Computed values

When caesium hexafluorosilicate (Cs₂SiF₆) (space group No. 225) is calculated with DFT (r2SCAN) (remark: without LO-TO splitting), the top zone-centre optical mode is 719 cm^-1. In experiments on it, the highest zone-centre phonon is 723 cm⁻¹ (powder, infrared absorption in Nujol mull). When Ni₄GeSn (space group No. 187) (at 7.5 GPa) is calculated with DFT (r2SCAN), the mean atomic volume is 12 Å³/atom. When Zn₄S₃O (space group No. 8) is calculated with DFT-PBEsol, the CBM effective mass is 0.16 m0. When ZrMg₄N₄ (space group No. 215) (+1.5% biaxial strain in the (001) plane) is calculated with DFT-PBEsol, the CBM effective mass is 0.37 m0.